First-principles data

r2SCAN meta-GGA predicts that rhombohedral Ga4Al3PAs6 (space group R3m, No. 160) has a cell volume per atom of 22.5 Å³/atom.
r2SCAN meta-GGA gives Mg2Zn2S3Te (space group Amm2) a cell volume per atom of 23.4 Å³/atom.
HSE12 gives orthorhombic SnTaGe2 (space group Pmc21, No. 26) a cell volume per atom of 21.9 Å³/atom.
BEEF-vdW gives tetragonal InSi5 (space group P4/mmm, No. 123) a cell volume per atom of 17.2 Å³/atom.
Experiment gives unstrained VNi2 (Immm) a volume of 11.57 Å³/atom (diffraction). DFT (PBEsol) gives Pt2Mo-type VNi2 (+1.6% biaxial strain in the (010) plane) a cell volume per atom of 11.1 Å³/atom.
r2SCAN meta-GGA gives orthorhombic In3AlAs2Sb2 (space group Pmm2, No. 25) (+3% uniaxial strain along [010]) a cell volume per atom of 30.6 Å³/atom.
PET-OMat-S (machine-learned potential) gives orthorhombic MgSn5 (space group Cmmm, No. 65) a cell volume per atom of 26.7 Å³/atom.
r2SCAN meta-GGA predicts that monoclinic Ba2Ca2Ag4As3P (space group Cm, No. 8) has a cell volume per atom of 24.5 Å³/atom.